alpha-ScO₂H by r²SCAN+rVV10 → cell volume per atom 10 Å3/atom
CrMnF₅ in C2/c by r²SCAN+U → cell volume per atom 13 Å3/atom; vs experiment: volume 13.26 Å³/atom (diffraction)